crystal & symmetry & case & functional & remark & result & measured \\
\hline
tetragonal AgZnPO$_4$ & I$\bar{4}$ & - & MS0 & - & volume 14.4 Å³ per atom & AgZnPO4 (P21/c): volume 14.08 Å³/atom (296 K, diffraction) \\
HfRuCoSi & F-43m & - & MACE-MPA-0 (machine-learned potential) & without LO-TO splitting & highest zone-center phonon frequency 273 cm⁻¹ & - \\
rhombohedral ordered ZnS$_{0.2}$Se$_{0.8}$ & R3m & -2.4% (11$\bar{2}$0) biaxial strain & Stillinger-Weber (force field) & - & volume 21.6 Å³ per atom & - \\
orthorhombic GaAl$_5$Sb$_6$ & Pmm2 & - & GGA-PBEsol & - & bulk modulus 54 GPa & - \\
hexagonal AgCN & P6mm & - & rev-vdW-DF2 & - & formation energy 0.45 eV per atom & AgCN (R3m): formation enthalpy 33.8 kcal/mol (298 K) \\
Rh2NiInB & P4/mmm & - & GGA-PBEsol & - & volume 13.0 Å³ per atom & - \\
Ga2AlIn2Sb5 & R3m & - & MACE-MPA-0 (machine-learned potential) & - & formation energy -0.13 eV per atom & - \\
tetragonal Ni$_5$SiAs & P4/mmm & under uniaxial strain of -0.5% in the [001] direction & PET-OMat-S (machine-learned potential) & without LO-TO splitting & highest zone-center phonon frequency 316 cm⁻¹ & - \\
K2PbSnSb2 & P3m1 & on the lattice of K2PbSnAs2 & HSE & - & calculated smallest direct gap 1.230 eV & - \\
IrIn2 & P-62m & - & GGA-PBEsol & - & density 12.27 g/cm³; mean distance to the nearest neighbour 2.763 Å; lattice constant a 7.368 Å; lattice constant c 3.644 Å; mean distance from the In site to its first shell of neighbours 3.080 Å & - \\
rhombohedral ordered ZnSn$_{0.5}$Si$_{0.5}$O$_3$ & R3 & - & LDA & - & hole mass (harmonic mean over directions) 2.348 m_e & - \\
tetragonal PdPt$_2$Cu & P4/mmm & - & rev-vdW-DF2 & doubtful & density of states within about 0.4 eV of the Fermi level 0.950 states/eV per atom & - \\
cubic HfAuMg$_2$ & F$\bar{4}$3m & - & GGA-PBEsol & - & formation energy -0.23 eV per atom & - \\
rhombohedral CuGePS & R3m & under +3.38% shear between [1$\bar{1}$00] and [11$\bar{2}$0] & GGA-PBEsol & - & calculated band gap 0.00 eV & - \\
monoclinic ordered Ca$_2$AsCl$_{0.5}$Br$_{0.5}$ & P2/m & - & GGA-PBEsol & - & hole mass (harmonic mean over directions) 0.558 m_e; shear modulus (Hill average) 20.78 GPa; Young's modulus (Hill average) 52.07 GPa; Poisson's ratio (Hill average) 0.253; longitudinal speed of sound in a polycrystal 4.348 km/s & - \\
rhombohedral Ir$_2$TiAl$_4$ & R$\bar{3}$m & at the lattice parameters of Ir$_2$CuAl$_4$ & HSEsol & - & density of states within about 0.2 eV of the Fermi level 0.216 states/eV per atom & - \\
hexagonal Pd$_3$Ni$_3$Ge$_2$Si & P$\bar{6}$2m & - & r²SCAN & - & resistivity from phonons at 300 K (in the basal plane) 17.37 μΩ cm; resistivity from phonons at 300 K (along c) 15.90 μΩ cm; electron-phonon coupling constant λ 0.222; electrons' mean free path at 300 K 12.05 nm & - \\
trigonal GaAl$_2$N$_3$ & P3m1 & under uniaxial strain of -3% in the [0001] direction & TASK & - & calculated band gap 4.39 eV & GaAl2N3 (alloy, P63mc): band gap 4.87 eV (film, optical transmittance and reflectance) \\
hexagonal KIBr$_2$ & P6$_3$/mmc & - & SevenNet-l3i5 (machine-learned potential) & - & volume 49.3 Å³ per atom & - \\
LiS2 & P21/c & - & rMS-RPBEl & - & volume 22.4 Å³ per atom & - \\
trigonal InGa$_2$Al$_3$Sb$_6$ & P3m1 & 2 GPa & BEEF-vdW & - & volume 30.3 Å³ per atom & - \\
Zr6Zn2P & P-62m & - & GGA-PBEsol & - & elastic constant C33 175.7 GPa; elastic constant C44 42.10 GPa; Poisson's ratio (Hill average) 0.340; longitudinal speed of sound in a polycrystal 5.073 km/s; transverse speed of sound in a polycrystal 2.495 km/s; elastic Debye temperature 311.6 K & - \\
antiperovskite La$_3$AlN & - & - & PET-OMAD-S (machine-learned potential) & - & formation energy -0.73 eV per atom & - \\
tetragonal ordered Sr$_{0.5}$Ca$_{0.5}$ZrN$_2$ & P4mm & at the lattice parameters of SrCaTi$_2$N$_4$ & HSE & - & lowest optical phonon at the zone centre (negative if imaginary) 52.61 cm⁻¹ & - \\